Q: What does r²SCAN give for the (110) surface of ZrGeO4 (I41/amd) (9.5 Å film)?
A: The ionisation energy is 8.09 eV.

Task: estimate the PBEsol result for a neutral C-on-B antisite in RbBC4N4 (I41/a) (40-atom cell, from the pure elements).
Answer: E_form 4.82 eV

Task: estimate the r²SCAN result for Pt incorporated on the Cd sublattice in chalcopyrite cadmium silicon diphosphide (1/10 substitution).
Answer: theoretical largest gap near EF 0.636 eV and theoretical energy gap between occupied and unoccupied states 0.636 eV
When undoped CdSiP2 (I-42d) is measured, the band gap is 2.2 eV.

Q: What does HSE06 give for P incorporated on the Cu sublattice in Cu₃AsS₄ (P-43m) (1/12 substitution)?
A: The electronic DOS in a window of about ±0.4 eV centered on the Fermi energy is 0.218 states/eV per atom.

Task: estimate the r²SCAN+D4 result for Ba2Cu2O3 (C2/m).
Answer: theoretical lowest direct bandgap 2.400 eV

Q: What does rev-vdW-DF2 give for a neutral Se monovacancy (site 1 of 3) in TaW₃S₅Se₃ (P1) (24 atoms per supercell)?
A: The electronic DOS in a window of about ±0.4 eV centered on the Fermi energy is 0.322 states/eV per atom.

Q: What does PBEsol give for zinc tin diphosphide (Fdd2)?
A: The theoretical electronic band gap is 0.81 eV.
As measured, ZnSnP2 (I-42d) has a band gap of 1.45 eV (298 K).

Q: What does HSEsol give for a (110) surface slab of Y₃Zn₂Ga (~8 Å thick, outermost Ga replaced by In)?
A: The workfunction is 3.85 eV.

Task: estimate the r²SCAN result for Sn₃P₂Se₆ (P-3).
Answer: V/N 27.6 Å³/atom

Task: estimate the HSE06 result for the (110) surface of SrPt2In3 (Cmcm) (20.2 Å film).
Answer: workfunction 2.40 eV

Q: What does r²SCAN give for V₄Au₂CN(10-10) surface (P-3m1) (5.0 Å thick film) (remark: doubtful: the cells may be in different spin or electronic states, so their differences needn't come from the stated change)?
A: The surface energy σ is 2.28 J/m^2.

Task: estimate the TASK result for the (110) surface of HfZr5Ru4 (P4/mmm) (6.9 Å film).
Answer: electronic DOS in a window of about ±0.2 eV centered on the Fermi energy 0.762 states/eV per atom

Task: estimate the PBEsol+DMFT result for neutral Sn on the Cr site in CrSnO₂ (P6₃/mmc) (32 atoms per supercell).
Answer: long-time d-shell moment in the paramagnet (maximum over sites) 2.935 μ_B and max. instantaneous d moment 3.068 μ_B

Q: What does B3LYP give for a neutral F monovacancy in CsInF₃ (R-3) (30 atoms per supercell)?
A: The theoretical largest gap near EF is 1.879 eV, the theoretical energy gap between occupied and unoccupied states is 1.224 eV, the total spin magnetic moment of the cell is 1 μ_B and the maximum local spin moment is 0.158 μ_B.

Task: estimate the PBEsol result for As incorporated on the Ge sublattice in Mg₂Co₂Ge (C2/m) (1/6 substitution) (remark: doubtful).
Answer: total spin magnetic moment of the cell 0.000 μ_B, maximum local spin moment 0.000 μ_B and DOS spin polarization near EF 0.63 %

Q: What does PBEsol give for Sr₅Au₂O₈ (I4/mmm)?
A: The V/N is 14.7 Å³/atom.
Measurements on Sr5Au2O8 (F222) find a volume of 14.97 Å³/atom (diffraction).

Q: What does PBEsol give for Cd incorporated on the Al sublattice (site 1 of 3) in RuCu₄Al₁₀ (I4/mmm) (1/20 substitution)?
A: The substitution energy is 0.70 eV.

Q: What does PBEsol give for the (010) surface of MnTiVS4 (Cm) (4.9 Å film)?
A: The surface energy σ is 0.87 J/m^2.

Q: What does HSE06 give for Hf₃TiP₄(11-20) surface (P3m1) (9.0 Å thick film)?
A: The workfunction is 3.96 eV.

Q: What does MACE-MPA-0 (machine-learned potential) give for Si incorporated on the P sublattice (next to 2 Ga and 2 In) in In₂GaAlP₄ (Amm2) (1/24 substitution)?
A: The substitution energy is 1.26 eV.

Task: estimate the PBEsol result for the (010) surface of Y6ZnSe5 (C2/m) (18.2 Å film).
Answer: electronic DOS in a window of about ±0.2 eV centered on the Fermi energy 0.415 states/eV per atom

Q: What does r²SCAN give for HfTa₂MoC₄(0 1 0) surface (C2/m) (6.3 Å thick film)?
A: The workfunction is 3.99 eV.

Q: What does r²SCAN give for the (110) surface of β-PtO2 (Pnnm) (9.5 Å film)?
A: The surface energy σ is 1.49 J/m^2.

Q: What does optB86b-vdW give for Ge substituting for As in AsNbO4 (P21) (1 in 4) (remark: doubtful)?
A: The theoretical largest gap near EF is 1.135 eV.